DFT results

Compound; Space group; Case; observed; Functional; Remark; Result
HfTiMoS6; -; sheet, on the lattice of HfSnMoS6; -; PBEsol; -; electron work function 5.8 eV
InGa; R-3m; -; -; LAK; doubtful: it includes the strain energy of another functional's geometry; total energy with respect to the C2/m structure 20.63 meV atom⁻¹
TiZrO4; P-4m2; -; TiZrO4 (alloy, Pbcn): band gap = 3.65 eV (diffuse reflectance at room temperature); PBE0; -; calculated band-gap energy 4.7 eV
SrCaTe2; P4/mmm; -; -; PBEsol+D3; -; calculated band-gap energy 1.7 eV